formula	space group	case	functional	remark	result	lab value
MnGa$_4$	Im$\bar{3}$m, No. 229	+2.4% biaxial strain in the (001) plane	PBE	-	average volume per atom 18.3 A^3/atom	-
C15 YIr$_2$	Fd$\bar{3}$m, No. 227	-1.5% biaxial strain in the (001) plane	PBEsol	-	average volume per atom 17.3 A^3/atom	unstrained YIr2 (Fd-3m): volume 17.75 Å³/atom (diffraction)
beta-GaS	P6$_3$/mmc, No. 194	+0.75% uniaxial strain along [1-100]	HSE06@PBE	-	calculated smallest direct gap 2.480 eV	unstrained GaS (P63/mmc): smallest direct gap 2.83 eV (single crystal, 298 K, E0 reflection peak at zone centre, possibly excitonic, same for both polarizations)
AsSbSeTe2	-	sheet	LAK	-	IP 5.05 eV	-
Sn2WMoSe8	Imm2	-	r²SCAN+rVV10	-	mean density of states in a window of roughly ±0.4 eV centred on E$_F$ 0.189 states/eV per atom	-
AlB$_4$N$_4$Sb	Cm, No. 8	-	TPSS	-	mean density of states in a window of roughly ±0.2 eV centred on E$_F$ 0.140 states/eV per atom	-
ZrVN$_2$	P4/mmm, No. 123	+1.5% uniaxial strain along [110]	PBE	-	net spin moment 0.29 μ_B/atom	-
WMoO$_6$	P4cc, No. 103	-	PBEsol	without LO-TO splitting	maximum zone-center phonon frequency (no LO-TO splitting) 1034 cm⁻¹	-
Pb$_3$Hf$_2$O$_7$	I4/mmm, No. 139	-	PBE	-	average volume per atom 15.3 A^3/atom	-
ScCdGe	P63mc	on the lattice of ScAuGe	PBEsol	-	calculated band gap E$_g$ 0.00 eV	-
Ni$_3$Au	Pm$\bar{3}$m, No. 221	-	PBEsol	-	net spin moment 0.41 μ_B/atom	Ni0.75Au0.25 (alloy, Fm-3m): saturation moment per atom 0.32 μB (quenched solid solution, from saturation magnetisation extrapolated to 0 K)
HfTi$_6$N$_7$	I4/mmm, No. 139	+2% biaxial strain in the (001) plane	r²SCAN	-	calculated band gap E$_g$ 0.00 eV	-